{"formula": "AlAsO4", "sg": "I-4", "xc": "PBE", "ΔE_f [eV per atom]": -2.0, "measured": "AlAsO4 (P3121): formation enthalpy -1431.1 kJ/mol (298.15 K)"}
{"formula": "Y4PS3", "sg": "Pm-3m", "xc": "PBE", "electronic DOS in a window of about ±0.2 eV centered on the Fermi energy [states/eV per atom]": 0.366, "isotropic shear modulus μ (Hill approximation) [GPa]": 55.04, "VRH Young's modulus [GPa]": 137.9, "elastic tensor component C11 [GPa]": 223.5, "elastic tensor component C12 [GPa]": 27.53, "elastic tensor component C44 [GPa]": 36.64}
{"formula": "CdGeSb2Te5", "sg": "P3m1", "case": "(0001)-plane biaxial strain: -0.75%", "xc": "rev-vdW-DF2", "a-axis lattice constant [Å]": 4.288, "c [Å]": 17.04, "density [g/cc]": 6.527, "mean nearest-neighbour distance [Å]": 3.007, "shortest center-to-vertex distance in the Cd coordination polyhedron [Å]": 3.015, "distance from cadmium to the furthest atom in its first coordination sphere [Å]": 3.035}
{"formula": "Sn3Se5S", "case": "sheet", "xc": "LAK", "remark": "doubtful", "VBM depth below vacuum [eV]": 6.6}
{"formula": "CdTeMoO6", "sg": "P-421m", "case": "-2.4% biaxial strain in the (001) plane", "xc": "rev-vdW-DF2", "a-axis lattice constant [Å]": 5.174, "c [Å]": 9.222, "density [g/cc]": 5.812, "mean nearest-neighbour distance [Å]": 1.877, "shortest center-to-vertex distance in the Mo coordination polyhedron [Å]": 1.732, "distance from molybdenum to the furthest atom in its first coordination sphere [Å]": 1.854, "measured": "unstrained CdTeMoO6 (tetragonal, P-421m): a = 5.284 Å, density 5.682 g/cm³ (calculated from X-ray cell)"}
{"formula": "2H-WTe2", "sg": "P63/mmc", "xc": "r2SCAN", "remark": "doubtful: it includes the strain energy of another functional's geometry", "ΔE_f [eV per atom]": -0.1, "measured": "WTe2 (Pmn21): formation enthalpy -38 kJ/mol (single crystal, 298.15 K, fluorine combustion calorimetry)"}
{"formula": "K2GeF6", "sg": "P-3m1", "xc": "PBEsol", "frequency of the lowest Γ-point optical mode (negative values denote imaginary frequencies) [1/cm]": 67.12}
{"formula": "BeMg2S2Se", "sg": "P3m1", "xc": "PBE0@PBE", "calculated VBM–CBM gap [eV]": 4.2}
{"formula": "Ca3NiTaO7", "sg": "I4mm", "xc": "PBE+U", "V/N [Å³ per atom]": 13}
{"formula": "cubic perovskite CsPbBr3", "xc": "PBEsol", "effective mass of electrons [m0]": 0.17}
{"formula": "Co3Te4", "sg": "Fd-3m", "xc": "PBE", "ΔE_f [eV per atom]": -0.1}
{"formula": "ZnSiPSb", "sg": "R3m", "xc": "PBEsol+D3(BJ)", "calculated VBM–CBM gap [eV]": 0.0}
{"formula": "GeSi9", "sg": "Cm", "xc": "GFN1-xTB (tight binding)", "remark": "without LO-TO splitting", "highest-frequency Γ mode without LO–TO splitting [1/cm]": 443}
{"formula": "SnZn2Se3", "sg": "Immm", "xc": "MACE-MPA-0 (machine-learned potential)", "V/N [Å³ per atom]": 22}
{"formula": "CaTiB4C4", "sg": "P4/m", "case": "(001)-plane biaxial strain: -2%", "xc": "PBEsol", "a-axis lattice constant [Å]": 5.176, "c [Å]": 3.260, "density [g/cc]": 3.408, "mean nearest-neighbour distance [Å]": 1.685, "shortest center-to-vertex distance in the C coordination polyhedron [Å]": 1.473, "distance from carbon to the furthest atom in its first coordination sphere [Å]": 1.589}
{"formula": "PdPtSe2", "sg": "C2/m", "xc": "PBE+D3(BJ)", "ΔE_f [eV per atom]": -0.2}
{"formula": "WSe2", "sg": "Pa-3", "xc": "GFN1-xTB (tight binding)", "V/N [Å³ per atom]": 19, "measured": "WSe2 (P63/mmc): volume 20.15 Å³/atom (diffraction)"}
{"formula": "Y5Sb3", "sg": "P6_3/mcm", "case": "uniaxial [1-100] strain of +1%", "xc": "PET-MAD-S 1.6 (machine-learned potential)", "energy relative to the unstrained structure [meV/atom]": 0.906, "tension-positive uniaxial stress [GPa]": 1.074}
{"formula": "Rb2PbSeSO6", "sg": "R-3m", "xc": "r2SCAN", "effective mass of electrons [m0]": 0.49}
{"formula": "TaW", "sg": "Cmme", "case": "(100)-plane biaxial strain: +0.5%", "xc": "r2SCAN", "electronic DOS in a window of about ±0.2 eV centered on the Fermi energy [states/eV per atom]": 0.703, "mean carrier speed at the Fermi energy [10⁵ m/s]": 5.885, "energy relative to the unstrained structure [meV/atom]": 1.083, "⟨σ_∥⟩ (tension positive) [GPa]": 1.812}
{"formula": "rhombohedral LaAlO3", "sg": "R-3c", "xc": "LDA (VWN)", "remark": "doubtful: it includes the strain energy of another functional's geometry", "energy difference ΔE with respect to the Imma phase [meV/atom]": -0.04}
{"formula": "In2GaAlN4", "sg": "P3m1", "case": "(11-20)-plane biaxial strain: +1%", "xc": "GFN1-xTB (tight binding)", "energy relative to the unstrained structure [meV/atom]": 1.385, "⟨σ_∥⟩ (tension positive) [GPa]": 1.476}
{"formula": "Sn2SbNbO6", "sg": "Amm2", "xc": "LDA+U", "harmonic average of the effective mass of holes over crystal directions [m0]": 0.598}
{"formula": "Cu2O", "sg": "Pn-3m", "case": "(001)-plane biaxial strain: +0.75%", "xc": "PET-OMat-S (machine-learned potential)", "remark": "without LO-TO splitting", "highest-frequency Γ mode without LO–TO splitting [1/cm]": 620, "measured": "unstrained Cu2O (cuprite, Pn-3m): highest zone-centre phonon 605 cm⁻¹ (single crystal, infrared reflectance with Kramers-Kronig transformation)"}